1. trigonal Ni$_{2}$Au$_{7}$ (P$\bar{3}$1m, no. 162): r²SCAN cell length a 4.960 Å, cell length c 6.797 Å, crystallographic density D$_{x}$ 17.16 g/cm3, mean nearest-neighbour distance 2.724 Å
2. Zn3SSeTe (Imm2): BLYP+D3(BJ) (remark: without LO-TO splitting) highest-frequency Γ mode without LO–TO splitting 295 cm-1
3. rhombohedral Hf$_{4}$C$_{3}$O (R$\bar{3}$m, no. 166): HSE06 E$_{f}$ -1.4 eV/atom
4. monoclinic PtSnTiTe$_{6}$ (Cm, no. 8): rev-vdW-DF2 DOS within ~0.2 eV of E$_{F}$ 0.424 states/eV per atom
5. tetragonal Cd$_{2}$GaFe$_{3}$ (P4/mmm, no. 123), fixed Fe$_{3}$GaAl$_{2}$ cell: PBEsol (remark: doubtful) DOS within ~0.2 eV of E$_{F}$ 0.926 states/eV per atom, spin polarization around the Fermi energy -65.42 %, E$_{MCA}$ (positive: easy axis, negative: easy plane) 0.063 meV atom⁻¹, uniaxial magnetocrystalline anisotropy constant K$_{u}$ (positive for easy axis) 0.868 MJ/m³
6. orthorhombic Mo$_{4}$CrNb (Cmmm, no. 65): r²SCAN theoretical electronic band gap 0.0 eV
7. trigonal Sn$_{3}$Au$_{2}$Ag$_{7}$ (P3m1, no. 156): PBEsol mean atomic volume 19 Å^3/atom
8. monoclinic Nb$_{2}$ScO$_{6}$ (P2$_{1}$, no. 4), +1% [100] uniaxial strain: PET-OMat-S (machine-learned potential) mean atomic volume 12 Å^3/atom
9. monoclinic SO$_{3}$ (P2$_{1}$/c, no. 14), [001]–[010] shear strain: +2.25%: r2SCAN+D3(BJ) m$_{h}$* (harmonic average over directions) 3.486 m_0, median of the optical transition energies 11.61 eV, E$_{strain}$ 0.196 meV atom⁻¹, shear component of the stress tensor 0.232 GPa
10. tetragonal ZnHg$_{2}$Pb$_{2}$Se$_{5}$ (I$\bar{4}$m2, no. 119): LDA theoretical minimum vertical band gap 0.672 eV
11. tetragonal PdMn$_{2}$Ti$_{3}$ (P4/mmm, no. 123), fixed Hf$_{3}$Mn$_{2}$Pd cell: AM05 (remark: doubtful: the average over energy may be far from the value at the Fermi level itself, and can even change the other way) DOS within ~0.2 eV of E$_{F}$ 0.621 states/eV per atom
12. TlSbF6 (R-3): HSE06+BSE binding energy of the first direct exciton 2.722 eV, spectral position of the lowest-energy bright exciton 4.080 eV, 589 nm refractive index with excitonic contributions included 1.720
13. rhombohedral PbZrMg$_{2}$O$_{6}$ (R3, no. 146), +2% (0001) biaxial strain: HSE06 theoretical minimum vertical band gap 3.938 eV, m$_{h}$* (harmonic average over directions) 2.052 m_0, E$_{strain}$ 9.042 meV atom⁻¹, mean in-plane stress σ$_{∥}$ (positive = tensile) 6.366 GPa
14. tetragonal CrN (I4/mmm, no. 139), +2% equibiaxial strain in (110), other strain components zero: PET-OMat-S (machine-learned potential) E$_{strain}$ 7.779 meV atom⁻¹, mean in-plane stress σ$_{∥}$ (positive = tensile) 7.208 GPa
15. orthorhombic AlGa$_{2}$B$_{2}$N$_{5}$ (Imm2, no. 44), [010]–[001] shear strain: +5.4%: LDA (remark: doubtful) conduction-band effective mass 0.43 m_0
16. double perovskite Ba$_{2}$NaO$_{6}$I: PBEsol G$_{VRH}$ 52.10 GPa, Young's modulus (Voigt–Reuss–Hill average) 130.2 GPa, elastic tensor component C$_{11}$ 161.5 GPa, elastic tensor component C$_{12}$ 49.39 GPa, elastic tensor component C$_{44}$ 49.62 GPa, polycrystalline Poisson's ratio ν (Hill average) 0.250
17. triclinic Cd$_{2}$Si$_{2}$PAs$_{3}$ (P1, no. 1), P1 ordering, 58% unlike pairs: GAM DOS within ~0.4 eV of E$_{F}$ 0.168 states/eV per atom
18. trigonal Ta$_{2}$TiS$_{2}$Se$_{4}$ (P3m1, no. 156): HSE06+D3(BJ) theoretical electronic band gap 0.0 eV
19. tetragonal InPt$_{2}$U (I4/mmm, no. 139), +3% (001) biaxial strain: MACE-MPA-0 (machine-learned potential) mean atomic volume 21 Å^3/atom
20. tetragonal Li$_{2}$BaGeS$_{4}$ (I$\bar{4}$2m, no. 121): HSE06+BSE 589 nm refractive index with excitonic contributions included 2.363
21. La2LuScO6 (P-6m2): PBEsol conduction-band effective mass 0.51 m_0
22. HfSi3O8 (C2/m): r²SCAN crystallographic density D$_{x}$ 6.108 g/cm3, mean nearest-neighbour distance 1.805 Å, cell length a 8.555 Å, lattice constant b 5.719 Å, cell length c 4.346 Å, cell angle beta (conventional cell) 92.37 deg
23. trigonal Zn$_{2}$Cd$_{6}$Se$_{5}$Te$_{3}$ (P3m1, no. 156), [0001]–[1$\bar{1}$00] shear strain: +1.5%: PBEsol E$_{strain}$ 0.243 meV atom⁻¹, shear component of the stress tensor 0.193 GPa
24. monoclinic Ga$_{2}$Li$_{2}$Se$_{3}$Te (C2, no. 5): PBEsol ⟨d$_{NN}$⟩ (Se site, 4-fold coordination) 2.479 Å
25. D024 Pt$_{3}$Ti (P6$_{3}$/mmc, no. 194), +1.5% (10$\bar{1}$0) biaxial strain: PET-OMAD-S (machine-learned potential) mean atomic volume 15 Å^3/atom [experiment: unstrained Pt3Ti (P-3m1): volume = 14.61 Å³/atom (diffraction)]
26. VRuIrSi3 (Pmm2): PBEsol E$_{f}$ -0.4 eV/atom
27. trigonal LiGeBiS$_{3}$ (P3m1, no. 156): r²SCAN bulk modulus B 44 GPa
28. PdPtIn3 (P2/m): mBEEF theoretical electronic band gap 0.0 eV
29. Ta2TiO6 (Cm): r²SCAN configurational energy relative to the ordered C2/m structure containing 67% unlike pairs 0.863 meV atom⁻¹
30. orthorhombic Ni$_{2}$Co$_{3}$Fe$_{3}$ (Immm, no. 71): r²SCAN min. optical phonon freq. at Γ (imag. as negative) 54.24 cm-1
31. TiW2Re4 (I4mm): r²SCAN crystallographic density D$_{x}$ 18.05 g/cm3, mean nearest-neighbour distance 2.668 Å, cell length a 3.105 Å, cell length c 22.13 Å, ⟨d$_{NN}$⟩ (Ti site, 8-fold coordination) 2.715 Å
32. monoclinic MoNbTi$_{2}$Se$_{8}$ (Cm, no. 8), +1% (100) biaxial strain: rVV10 mean atomic volume 23 Å^3/atom